First-principles data

At the PBE0 level, α-gallia [R-3c] (remark: without LO-TO splitting) shows a highest phonon wavenumber at q = 0 (without LO–TO splitting) of 709 cm-1. Measurements on Ga2O3 (corundum, R-3c) find a highest zone-centre phonon of 686.7 cm⁻¹ (film, Raman scattering).

According to r2SCANh, WO3 [P4/nmm] (remark: without LO-TO splitting) has a highest phonon wavenumber at q = 0 (without LO–TO splitting) of 1075 cm-1.